Computed values

CoNi2Si6 (space group Immm) (+2% uniaxial strain along [010]) was studied in GFN1-xTB (tight binding), where its volume equals 14 Å³ per atom.
HfTiGe2 (space group Pmma) was studied in GGA-PBEsol, where its volume equals 17 Å³ per atom.
Within Tersoff (force field), SiGe (space group R-3m) (+1.5% uniaxial strain along [0001], other dimensions held) is found to have an energy relative to the unstrained cell of 2.622 meV/atom and a uniaxial stress, positive in tension of 2.598 GPa.
Sn3Si5 (space group C2/c) (uniaxial ε_[100] = -3.6%, ε⊥ = 0) was studied in GGA-PBE, where its mean distance to the nearest neighbour equals 2.427 Å, its shortest distance from Si to its first shell of neighbours equals 2.329 Å and its longest distance from Si to its first shell of neighbours equals 2.616 Å.
Within r²SCAN, InGa3Al4N8 (space group Cm) (+1.5% [001] uniaxial strain) is found to have a longest distance from N to its first shell of neighbours of 2.134 Å and a mean transverse strain of -0.375 %.
CdInGaSe4 (space group I-4) (-3% equibiaxial strain in (110)) was studied in r²SCAN, where its hole mass (harmonic mean over directions) equals 0.312 m_e, its energy relative to the unstrained cell equals 12.61 meV/atom and its mean in-plane stress, positive in tension equals -2.422 GPa.
Within GGA-PBEsol, LaSe (space group Fm-3m) (keeping the LaS lattice) is found to have a density of states within about 0.2 eV of the Fermi level of 0.550 states/eV per atom and a mean Fermi velocity of 7.279 10⁵ m/s.
Within GGA-PBE, PtNiGe2 (space group Pmc21) (+2.4% equibiaxial strain in (001)) is found to have a lattice constant a of 3.684 Å, a lattice constant b of 6.206 Å, a lattice constant c of 5.472 Å, a density of 10.59 g/cm³, a mean distance to the nearest neighbour of 2.437 Å and a shortest distance from Ge to its first shell of neighbours of 2.420 Å.
Within PBE+D3(BJ), HfPtCl6 (space group P312) (pressurized to 3 GPa) is found to have a density of states within about 0.2 eV of the Fermi level of 0.821 states/eV per atom.
V2CO (space group R-3m) (+2% equibiaxial strain in (0001)) was studied in GGA-PBE (remark: doubtful: it includes the strain energy of another functional's geometry), where its energy relative to the unstrained cell equals 0.016 meV/atom.
Pt2CuAl6 (space group I4/mmm) (-0.75% equibiaxial strain in (001)) was studied in MACE-MPA-0 (machine-learned potential) (remark: without LO-TO splitting), where its highest zone-center phonon frequency equals 304 cm⁻¹.
Within DFT-LDA, Sc3AlB2N6 (space group Amm2) (remark: doubtful: it includes the strain energy of another functional's geometry) is found to have a formation energy of -1.2 eV per atom.
face-centered cubic Pd was studied in DFT-LDA, where its density of states within about 0.2 eV of the Fermi level equals 2.082 states/eV per atom, its mean Fermi velocity equals 3.066 10⁵ m/s, its shear modulus (Hill average) equals 60.97 GPa, its Young's modulus (Hill average) equals 168.1 GPa, its elastic constant C11 equals 274.9 GPa and its elastic constant C12 equals 207.7 GPa. In experiments on Pd (Fm-3m), the shear modulus is 44 GPa (ultrasonic pulse-echo overlap), the Young's modulus is 112 GPa, the C11 is 226.2 GPa (280 K) and the C12 is 176.04 GPa (single crystal, 300 K).
HfSi4C3Ge2 (space group I-4m2) was studied in MACE-MPA-0 (machine-learned potential), where its bulk modulus equals 109 GPa.
Within GGA-PBEsol, Hf5N5O2 (space group C2/m) (-1.5% [010] uniaxial strain) is found to have a calculated band gap of 0.0 eV.
PtZn (space group P63/mmc) was studied in GGA-PBE (remark: doubtful), where its mean Fermi velocity equals 5.142 10⁵ m/s.
MnRhNiGe (space group F-43m) (keeping the MnRhNiSn lattice) was studied in RPBE, where its net magnetic moment equals 1.2 μB per atom.
Within GGA-PBE, CuNiTi2O6 (space group R3) is found to have a volume of 10 Å³ per atom.
LiVO2 (space group R-3m) (-1% [0001] uniaxial strain) was studied in PET-OMAD-S (machine-learned potential), where its lowest optical phonon at the zone centre (negative if imaginary) equals 288.8 cm⁻¹.
ferroelectric LiTaO3 (space group R3c) (+1.5% equibiaxial strain in (0001)) was studied in r²SCAN0, where its calculated smallest direct gap equals 6.326 eV. In experiments on unstrained LiTaO3 (R3c), the smallest direct gap is 4.9 eV (298 K).
Within GGA-PBE, LuCu5 (space group F-43m) is found to have a density of states within about 0.2 eV of the Fermi level of 0.536 states/eV per atom.
Within HSEsol, HfPtSe4 (space group C2/m) (+1% biaxial strain in the (100) plane) is found to have a calculated band gap of 0.5 eV.
Within GGA-PBE, WGeSiO6 (space group P2) (+2% biaxial strain in (001), no Poisson relaxation) is found to have an energy relative to the unstrained cell of 6.466 meV/atom and a mean in-plane stress, positive in tension of 3.376 GPa.
Mn3Fe3Ge2 (space group R-3m) was studied in r²SCAN+rVV10, where its net magnetic moment equals 1.8 μB per atom.